DFT results

Calculations on cubic intermetallic YPd4Ag (space group F-43m) with DFT (LDA) yield a D(E) averaged from about 0.2 eV below to about 0.2 eV above EF of 0.758 states/eV per atom.

With DFT (r2SCAN), we obtain for ScAl2BN4 (space group Pm) a volume per atom of 10 Å³ per atom.

Calculations on cubic platinum nickel silicide (PtNiSi) (space group F-43m) with DFT (r2SCAN) yield a crystallographic density Dx of 11.25 g/cc, a mean distance to the closest neighbouring atom of 2.382 angstrom, a cell length a of 5.500 angstrom and a ⟨dNN⟩ (Ni site, 4-fold coordination) of 2.382 angstrom.

Calculations on triclinic titanium silver fluoride (TiAgF6) (space group P-1) with MVS yield a net spin moment of 0.1 μ_B/atom.

With vdW-DF3-opt1, we obtain for monoclinic Be2Na2AsP (space group C2/m) a mh* (harmonic average over directions) of 0.372 m₀ and a mixing energy relative to NaBeP and NaBeAs in the P63/mmc structure of 2.803 meV per atom.

With DFT (r2SCAN), we obtain for Y4AgCd (space group P4/mmm) a D(E) averaged from about 0.2 eV below to about 0.2 eV above EF of 1.547 states/eV per atom, a Drude ħω_p (rms average over x, y and z) of 2.958 eV, a bare in-plane plasma frequency ωp,ab of 3.216 eV, a c-axis Drude plasma frequency of 2.360 eV, a ρ0λ averaged over transport directions of 14.82 10⁻¹⁶ Ω m² and an in-plane ρλ product of 12.80 10⁻¹⁶ Ω m².

Experimentally, unstrained Li2S (Fm-3m) has a volume of 15.62 Å³/atom (diffraction). With DFT-PBEsol, we obtain for anticotunnite Li2S (-0.5% (100) biaxial strain) a volume per atom of 14 Å³ per atom.

Calculations on CuCdGaS3 (space group Cm) (+3% biaxial strain in the (001) plane, other dimensions held) with hybrid DFT (HSE06) yield a calculated Eg^dir of 1.237 eV, an E(ε) − E(0) of 16.98 meV per atom and a ⟨σ∥⟩ (tension positive) of 4.037 GPa.

With hybrid DFT (HSE06), we obtain for monoclinic Sc2Cu2SeSTe2 (space group C2) (cell parameters taken from Cu2Ga2SeSTe2) a calculated VBM–CBM gap of 1.3 eV.

Calculations on orthorhombic Cd3Zn2SSe4 (space group Imm2) (+0.75% (001) biaxial strain) with Stillinger-Weber (force field) yield a wavenumber of the lowest-lying optical phonon at the Brillouin zone centre (negative if imaginary) of 65.44 cm⁻¹.

Calculations on monoclinic intermetallic YNi (space group P21/m) with DFT (r2SCAN) yield a cell length a of 3.823 angstrom, a b of 4.051 angstrom, a c-axis length of 5.535 angstrom, a crystallographic density Dx of 6.094 g/cc, a mean distance to the closest neighbouring atom of 2.678 angstrom and an avg. distance from Y to its 7 NNs of 2.905 angstrom.

Experiment gives Cd0.4Zn0.6Te (alloy, zincblende, F-43m) an optical gap of 1.7 eV (film, direct, thermally evaporated, annealed at 400 C in Ar, UV-VIS-NIR spectroscopy). Calculations on tetragonal cadmium zinc telluride (Cd2Zn3Te5) (space group I-4m2) with M05 yield a calculated VBM–CBM gap of 2.6 eV.

With HSE03, we obtain for trigonal BaSi2 (pressure: 2 GPa) a D(E) averaged from about 0.2 eV below to about 0.2 eV above EF of 0.229 states/eV per atom.

Experimentally, CuNbO3 (C2/m) has a smallest direct gap of 2.09 eV (powder, diffuse reflectance). With r²SCANh, we obtain for monoclinic copper niobium oxide (CuNbO3) (space group C2/m) a calculated Eg^dir of 2.038 eV.

With r²SCAN+D3(BJ), we obtain for trigonal Ga5In3Se5S3 (space group P3m1) a mh* (harmonic average over directions) of 0.388 m₀.

Calculations on MgCd3Te4 (space group C2/m) with DFT-PBEsol (remark: without LO-TO splitting) yield a top zone-centre optical mode of 194 cm⁻¹.

With DFT (LDA), we obtain for tetragonal lithium silver zinc bromide (LiAgZnBr4) (space group I-4) a calculated VBM–CBM gap of 2.5 eV.

With DFT (r2SCAN), we obtain for monoclinic SnZnNa2Se2S2 (space group C2) a mean clamped-ion dielectric constant of 4.610 and an isotropically averaged refractive index n(λ → ∞) of 2.147.

With DFT-PBEsol, we obtain for NaGeSb (space group P3m1) a Voigt–Reuss–Hill shear modulus of 17.99 GPa, a polycrystalline Young's modulus (Hill) of 44.99 GPa, a c11 of 75.17 GPa, a c12 of 19.33 GPa, a c13 of 15.31 GPa and a c33 of 37.08 GPa.

With rVV10, we obtain for monoclinic hafnium titanium sulfide (HfTiS4) (space group C2/c) (cell parameters taken from HfZrS4) a calculated VBM–CBM gap of 0.5 eV.

Calculations on Ge2P2Te5 (space group P-3m1) with DFT (r2SCAN) (remark: doubtful: it includes the strain energy of another functional's geometry) yield an E_form of 0.1 eV/atom.

Calculations on tetragonal intermetallic MoNbCu3Al3 (space group P4mm) with PET-OMAD-S (machine-learned potential) yield an incompressibility of 144 GPa.

With GW (G0W0@r²SCAN), we obtain for Ge2SSe3 (space group Cm) a calculated VBM–CBM gap of 2.8 eV.

Experiment gives Zn0.8Mg0.2O (alloy, Fm-3m) a smallest direct gap of 4.73 eV (film, abstract says band gap). With hybrid DFT (HSE06), we obtain for MgZn4O5 (space group I4/mmm) a calculated Eg^dir of 4.144 eV.

Calculations on tetragonal MgLi2Sr2O2Se2 (space group I4/mmm) with DFT-PBEsol yield a total (electronic + ionic) dielectric constant of 13.

With hybrid DFT (HSE06), we obtain for trigonal Pt2Zr4CN (space group P-3m1) a wavenumber of the lowest-lying optical phonon at the Brillouin zone centre (negative if imaginary) of 63.83 cm⁻¹.

Calculations on orthorhombic CoTeI (space group Pmmn) (pressure: 1 GPa) with rVV10 (remark: without LO-TO splitting) yield a top zone-centre optical mode of 235 cm⁻¹.

With DFT (r2SCAN), we obtain for tetragonal In3BN2P2 (space group P-4m2) (under biaxial strain of +1.5% in the (001) plane, other dimensions fixed) (remark: without LO-TO splitting) a top zone-centre optical mode of 628 cm⁻¹.

With DFT-PBEsol, we obtain for Cs2PdSe2 (space group Immm) (on the lattice of Cs2PdS2) a total (electronic + ionic) dielectric constant of 9.

With hybrid DFT (HSE06), we obtain for rhombohedral YAsO3 (space group R3m) a crystallographic density Dx of 4.044 g/cc, a mean distance to the closest neighbouring atom of 1.873 angstrom, a cell length a of 6.068 angstrom, a c-axis length of 8.184 angstrom and a ⟨dNN⟩ (Y site, 6-fold coordination) of 2.291 angstrom.

Calculations on trigonal Ga4TeS3 (space group P3m1) (-1.5% (0001) biaxial strain) with r²SCAN+D3(BJ) yield an E(ε) − E(0) of 4.504 meV per atom and a ⟨σ∥⟩ (tension positive) of -2.091 GPa.

Calculations on monoclinic Ca2Sr2IBr7 (space group Cm) with rVV10 yield a wavenumber of the lowest-lying optical phonon at the Brillouin zone centre (negative if imaginary) of 27.14 cm⁻¹.